## intermetallic Mo3RuIrPt (No. 38), at a pressure of 16 GPa
PET-OMAD-S (machine-learned potential) results
volume: 13.8 Å³ per atom

## Ni5Ge (Cmmm)
r²SCAN results
electronic density of states near the Fermi level (within about 0.2 eV): 0.877 states/eV per atom
spin polarization P close to the Fermi level: -54.36 %
maximum local spin moment: 0.437 μ_B

## zirconium titanium tantalum nitride (Zr4TiTaN6) (No. 38)
PET-MAD-S 1.6 (machine-learned potential) results
lowest optical-branch frequency at the BZ center (negative for an imaginary mode): 134.3 cm^-1

## intermetallic ReFe (No. 51), lattice fixed to that of MnFe
PBEsol+DMFT results
maximum dynamically screened moment of a d shell in the paramagnetic state: 0.135 μ_B
largest instantaneous d-electron local moment: 1.656 μ_B
quasiparticle mass enhancement: 1.195

## vanadium cobalt silicide (VCoSi) (No. 166)
r²SCAN results
ΔHf: -0.16 eV atom⁻¹

## ordered In0.5Ga1.5NAs (No. 160), at a pressure of 8 GPa
r²SCAN results
bulk elastic modulus: 123 GPa

## Ca7Bi3O2 (I4/mmm)
PBEsol results
ΔHf: -1.60 eV atom⁻¹

## intermetallic MoCr3 (No. 63)
MACE-MPA-0 (machine-learned potential) results
lowest optical-branch frequency at the BZ center (negative for an imaginary mode): 151.7 cm^-1

## lutetium copper tin selenide (Lu3CuSnSe7) (No. 173)
MACE-MPA-0 (machine-learned potential) results
remark: doubtful
Hill-averaged shear modulus GH: 15.42 GPa
Young's modulus (Voigt–Reuss–Hill average): 42.13 GPa
elastic constant C11: 75.13 GPa
elastic constant C12: 48.74 GPa
elastic constant C13: 40.28 GPa
elastic constant C33: 65.71 GPa

## Mg4MnSe4Te (No. 82)
HSE06 results
ΔHf: -1.26 eV atom⁻¹

## ordered Sn2ZnS1.5Se1.5 (No. 12), at a pressure of 1.5 GPa
r²SCAN results
calculated electronic band gap: 0.00 eV

## MnRh2TeO8 (No. 10)
PBEsol results
net spin moment: 0.18 μB/atom

## intermetallic Ca2Pd3AgGa4 (No. 115), biaxially strained by +1% in the (001) plane, cell otherwise fixed
mBEEF results
calculated electronic band gap: 0.00 eV

## intermetallic TiW3Co8 (No. 115)
PBEsol results
electronic density of states near the Fermi level (within about 0.4 eV): 1.537 states/eV per atom
spin polarization P close to the Fermi level: -9.13 %
maximum local spin moment: 0.348 μ_B

## Ca4TeSF4 (No. 65)
LDA results
calculated electronic band gap: 2.30 eV

## ordered AlP0.2Sb0.8 (No. 160), under biaxial strain of +1.5% in the (0001) plane
PET-MAD-S 1.6+D3(BJ) (machine-learned potential) results
ΔE vs. the undeformed cell: 4.615 meV per atom
mean in-plane normal stress in the tension-positive convention: 1.746 GPa

## magnesium cadmium zinc telluride (MgCd2Zn3Te6) (No. 25)
r²SCAN results
calculated electronic band gap: 1.60 eV

## 4H hexagonal Ag, -1% [0001] uniaxial strain
r²SCAN results
volume: 17.2 Å³ per atom
experiment: unstrained Ag (P63/mmc): volume 18.04 Å³/atom (diffraction)

## Co3PtSe4S4 (No. 12)
r²SCAN+rVV10 results
average nearest-neighbor distance at the 6-coordinate Pt site: 2.411 Å

## intermetallic TaRh (No. 11)
SCAN results
calculated electronic band gap: 0.00 eV
experiment: TaRh (phase not stated): band gap 0 eV (a metal, no gap)

## MgHg3STe3 (R3m)
rVV10 results
remark: doubtful: it includes the strain energy of another functional's geometry
ΔHf: -0.25 eV atom⁻¹

## ordered In0.25Ga0.75P (No. 156)
vdW-DF results
remark: doubtful: it includes the strain energy of another functional's geometry
ΔHf: -0.32 eV atom⁻¹

## BaSbAsO6 (P312)
r²SCAN results
bulk elastic modulus: 109 GPa

## RuN3O3I (No. 186), lattice fixed to that of RuN3O3Br
LDA results
remark: doubtful
electron effective mass m*: 6.73 m0

## intermetallic WCd12 (No. 204)
OFR2 results
electronic density of states near the Fermi level (within about 0.4 eV): 0.409 states/eV per atom

## intermetallic PtAu (No. 221)
TPSS results
volume: 16.4 Å³ per atom

## TaSn2 (P6422)
PBEsol results
volume: 20.1 Å³ per atom
experiment: TaSn2 (Fddd): volume 22.04 Å³/atom (diffraction)

## YbAg2P2 (P-3m1)
mBEEF results
volume: 19.8 Å³ per atom

## Ru3Pd3Al5Sn (Cmm2), on the lattice of Ru3Pd3Al5Ga
r²SCAN results
mean nearest-neighbour distance: 2.557 Å
average nearest-neighbor distance at the 14-coordinate Sn site: 2.816 Å

## intermetallic Ta2Sn (No. 139)
r²SCAN results
a: 3.543 Å
c lattice constant: 9.064 Å
theoretical density: 14.03 g/cc
mean nearest-neighbour distance: 2.896 Å

## hexagonal-diamond Ge, under +3% shear between [0001] and [1-100]
GFN1-xTB (tight binding) results
ΔE vs. the undeformed cell: 1.838 meV per atom
shear stress τ: 0.806 GPa

## C12H10CuN12 (P-1), +0.75% biaxial strain in the (001) plane
PET-OMat-S+D3(BJ) (machine-learned potential) results
volume: 11.0 Å³ per atom
experiment: unstrained C12H10CuN12 (P-1): volume 10.92 Å³/atom (293 K, diffraction)